Calculated properties

## tetragonal Zr8Au (space group I4/mmm)
r²SCAN results
mean atomic volume: 22.3 A^3/atom

## BaPd8P2 (space group C2/m), neutral Pd vacancy (site 3 of 4), 33-atom cell
EV93 results
DOS within ~0.4 eV of E_F: 0.436 states/eV per atom

## monoclinic InB5P3As3 (space group Cm), neutral As vacancy (next to 4 B), 36 atoms per supercell, pure elements as reference
r²SCAN results
defect formation enthalpy ΔH_f: 4.15 eV

## trigonal ScAgGa (space group P31m), Ag-site Cu (next to 3 Ga and 6 Sc), 1 out of 9
BEEF-vdW results
DOS within ~0.4 eV of E_F: 0.617 states/eV per atom

## perovskite NaUO3, O-site Cl (4-fold site), 1 out of 24
PBEsol results
unit-cell parameter a: 5.897 angstrom
lattice constant b: 8.436 angstrom
cell length c: 5.773 angstrom
⟨d_NN⟩ (dopant site, 4-fold coordination): 2.641 angstrom
ΔV_atom/V_atom: 2.585 %

## Sc3Rh4Ga (space group R-3m)
PBEsol results
remark: doubtful: the average over energy may be far from the value at the Fermi level itself, and can even change the other way
DOS within ~0.4 eV of E_F: 0.329 states/eV per atom

## monoclinic ZrCu7Al5 (space group Cm), Al-site Cd (next to 5 Al, 8 Cu and 1 Zr), 1 out of 10
r2SCAN+rVV10 results
energy of substitution: 1.02 eV

## monoclinic Y6ZnSe5 (space group C2/m), neutral Y vacancy (site 1 of 2), 36 atoms/cell
r²SCAN results
average displacement of first-nearest-neighbor atoms away from the defect site: 0.009 angstrom
displacement d_max of the most displaced host atom: 0.148 angstrom

## Y2Pt2Bi (space group P4/mbm), (100) surface, 11.8 Å film
PBEsol results
electron work function: 3.45 eV

## trigonal TiNb7Al4C4 (space group P3m1)
HSE06 results
DOS within ~0.4 eV of E_F: 0.305 states/eV per atom
G_Hill: 123.5 GPa
E_VRH: 300.9 GPa
c11: 325.0 GPa
c12: 88.07 GPa
c13: 115.9 GPa

## tetragonal CrPt9Cu2 (space group P4/mmm), neutral Pt vacancy (site 1 of 4), 48 atoms/cell
r²SCAN results
DOS within ~0.4 eV of E_F: 0.896 states/eV per atom
spin polarization around the Fermi energy: 15.27 %
total spin magnetic moment of the cell: 13.18 μB
max. atomic spin moment m_s: 3.100 μB

## hexagonal TaWIr6 (space group P-6m2), neutral H interstitial defect, 24 atoms per supercell, pure elements as reference
SevenNet-l3i5 (machine-learned potential) results
defect formation enthalpy ΔH_f: 1.32 eV

## Cu3Si (space group P63/mmc), (0001) surface, 4.1 Å film
SevenNet-0 (machine-learned potential) results
γ_surf: 0.93 J/m²

## tetragonal Mg2YPd5 (space group I4/mmm), neutral N interstitial defect, 32 atoms per supercell, pure elements as reference
PBEsol results
defect formation enthalpy ΔH_f: 0.88 eV

## rutile-type IrO2, Ir-site Sr, 1 out of 8
PBEsol results
unit-cell parameter a: 4.561 angstrom
cell length c: 3.201 angstrom
⟨d_NN⟩ (dopant site, 6-fold coordination): 2.260 angstrom
ΔV_atom/V_atom: 5.600 %

## tetragonal PdNi5Se8 (space group I-4m2), neutral Se vacancy (next to 4 Ni), 28 atoms per supercell, pure elements as reference
SCAN results
remark: doubtful: it includes the strain energy of another functional's geometry
defect formation enthalpy ΔH_f: 1.79 eV

## rhombohedral NaScIn2Cl6 (space group R3), Cl-site Te (next to 1 Na and 1 Sc), 1 out of 18
PBEsol results
energy of substitution: 2.49 eV

## monoclinic V5S8 (space group C2/m), vanadium-site Mo (site 2 of 3), 1 out of 10
r²SCAN results
remark: doubtful: the cells may be in different spin or electronic states, so their differences needn't come from the stated change
ΔV_atom/V_atom: 1.570 %

## tetragonal FeAlGe (space group P42/mmc), Fe-site Ni, 1 out of 8
HSE06 results
DOS within ~0.4 eV of E_F: 0.341 states/eV per atom

## hexagonal KBaSb (space group P63/mmc), Ba-site Ca, 1 out of 12
MACE-MPA-0 (machine-learned potential) results
energy of substitution: 0.34 eV

## orthorhombic Ca2IrPdZn (1 0 0) (space group Imm2), 6.2 Å slab
r²SCAN results
γ_surf: 1.23 J/m²

## AgCuF6 (space group R-3)
r²SCAN results
remark: doubtful
hole effective mass (harmonic mean over directions): 1.362 m₀

## orthorhombic LiTaO3 (0 1 0) (space group Cmcm), 15.1 Å slab
SCAN results
remark: doubtful: it includes the strain energy of another functional's geometry
γ_surf: 3.34 J/m²

## monoclinic SnGeS2Se2 (space group Cm)
r2SCAN+D3(BJ) results
remark: doubtful: differences from other cells or methods may come from unequal k-meshes, smearings or other settings
hole effective mass (harmonic mean over directions): 0.582 m₀

## monoclinic HfTi3S2Se4Te2 (space group Cm)
vdW-DF-C09 results
remark: doubtful
DOS within ~0.4 eV of E_F: 0.356 states/eV per atom

## Zn5SSe3Te (space group R3m), (11-20) surface, 8.0 Å film
GAM results
ionisation energy: 5.49 eV

## BaSnNb2O8 (space group C2/m), (100) surface, 9.0 Å film
HSE03 results
remark: doubtful: it includes the strain energy of another functional's geometry
γ_surf: 1.67 J/m²

## tetragonal BaHfN2 (space group P4/nmm), Hf-site In, 1 out of 8
r2SCAN+rVV10 results
remark: doubtful: the moment doesn't fit the electron count, so bands are partly filled on this k-mesh
computed widest gap in the density of states around E_F: 1.786 eV
computed E_gap (HOMO-LUMO): 0.000 eV
experiment: undoped BaHfN2 (P4/nmm): band gap 2.17 eV (polycrystal, optical absorption edge)

## tetragonal SrPtGa3 (1 0 0) (space group I4mm), 8.7 Å slab
r²SCAN results
electron work function: 3.84 eV

## MgZn2-type TiZn2, Zn-site Ga (12-fold site), 1 out of 24
PBEsol results
DOS within ~0.4 eV of E_F: 0.731 states/eV per atom
spin polarization around the Fermi energy: -16.24 %
max. atomic spin moment m_s: 0.908 μB

## Ti3Nb2Ru5 (space group P4/mmm), (101) surface, 12.0 Å film
PBEsol results
γ_surf: 2.91 J/m²

## monoclinic Nb2CrW2 (space group C2/m)
HSE06 results
remark: doubtful: it includes the strain energy of another functional's geometry
enthalpy of formation: 0.22 eV atom⁻¹